r²SCAN+U run on Mo15NbCa8O32 (C2/m, #12) finished: formation energy from the elements = -2.4 eV per atom
r2SCAN meta-GGA run on Hf3TlN2 (P6_3/mmc, #194) finished: formation energy from the elements = -1.3 eV per atom
r2SCAN meta-GGA run on YPd6Si4 (P-6m2) finished: formation energy from the elements = -0.8 eV per atom
r2SCAN meta-GGA run on RuSeS (P2_13, #198) finished: formation energy from the elements = -0.6 eV per atom
r2SCAN meta-GGA run on dysprosium aluminate perovskite finished: formation energy from the elements = -3.7 eV per atom [observed: formation enthalpy = -1794.6 kJ/mol (perovskite, 298 K)]
r2SCAN meta-GGA run on Ag6SrBa8 (R-3, #148) finished: formation energy from the elements = -0.2 eV per atom
r2SCAN meta-GGA run on Sn4Pd6Na (P-6m2, #187) finished: formation energy from the elements = -0.5 eV per atom
r2SCAN meta-GGA run on AgPSe (Pnma, #62) finished: formation energy from the elements = -0.1 eV per atom
r²SCAN+U run on Cr7PrBa8F40 (P1, #1) finished: formation energy from the elements = -3.7 eV per atom
r²SCAN+rVV10 run on SnPb3K8Cl16 (C2/m, #12) finished: formation energy from the elements = -1.9 eV per atom
r²SCAN+rVV10 run on Bi2Ba3Se6 (C2/m, #12) finished: formation energy from the elements = -1.5 eV per atom
r²SCAN+rVV10 run on Ca4YTe5 (I4/mmm) finished: formation energy from the elements = -1.8 eV per atom
r²SCAN+rVV10 run on ZnCa2N2 (I4/mmm, #139) finished: formation energy from the elements = -0.9 eV per atom [observed: formation enthalpy = -378.9 kJ/mol (powder, high-temperature oxide melt drop solution calorimetry)]
r2SCAN meta-GGA run on Ga4GeC4 (P63mc) finished: formation energy from the elements = 0.5 eV per atom
r²SCAN+rVV10 run on InScS3 (P2_1/m, #11) finished: formation energy from the elements = -1.4 eV per atom
r²SCAN+rVV10 run on HgCu2SiTe2Se2 (Fmm2, #42) finished: formation energy from the elements = -0.2 eV per atom
r2SCAN meta-GGA run on cesium tetrachlorochromate(II) (Cs2CrCl4) (I4/mmm, #139) finished: formation energy from the elements = -2.0 eV per atom
r2SCAN meta-GGA run on K3NpO6 (P2_1/c, #14) finished: formation energy from the elements = -2.1 eV per atom
r2SCAN meta-GGA run on Sc3Na2Te6 (C2/m, #12) finished: formation energy from the elements = -1.3 eV per atom
DFT (PBEsol) run on molybdenum tetraphosphide (MoP4) (C2/c, #15) finished: formation energy from the elements = -0.4 eV per atom
r²SCAN+rVV10 run on Bi4GeTe7 (P-3m1, #164) finished: formation energy from the elements = -0.2 eV per atom [observed: formation enthalpy = -231.7 kJ/mol (298 K, EMF)]
r2SCAN meta-GGA run on Ni4CoY (P-6m2, #187) finished: formation energy from the elements = -0.2 eV per atom
r2SCAN meta-GGA run on Fe2ThSiC (Cmcm, #63) finished: formation energy from the elements = -0.4 eV per atom
r²SCAN+rVV10 run on Ca7Sb3O2 (I4/mmm, #139) finished: formation energy from the elements = -1.9 eV per atom
r2SCAN meta-GGA run on Ru2La5 (C2/c, #15) finished: formation energy from the elements = -0.3 eV per atom
r²SCAN+D4 run on TaTe3 (Cmcm) finished: formation energy from the elements = -0.3 eV per atom
r²SCAN+rVV10 run on rhombohedral Sb (R-3m), no spin finished: formation energy from the elements = 0.0 eV per atom [observed: Sb (amorphous, IV explosive): formation enthalpy = 2.54 kcal/mol (298 K)]
r²SCAN+rVV10 run on NaBaCa (Imma) finished: formation energy from the elements = 0.0 eV per atom
r2SCAN meta-GGA run on Ni3PdSn4 (P21/m) finished: formation energy from the elements = -0.3 eV per atom
r2SCAN meta-GGA run on SnIn4S4 (Pa-3, #205) finished: formation energy from the elements = -0.7 eV per atom
r²SCAN+rVV10 run on Al5Sb3Te3 (P222_1, #17) finished: formation energy from the elements = -0.4 eV per atom
r²SCAN+rVV10 run on CaGe2O5 (Cmce) finished: formation energy from the elements = -2.3 eV per atom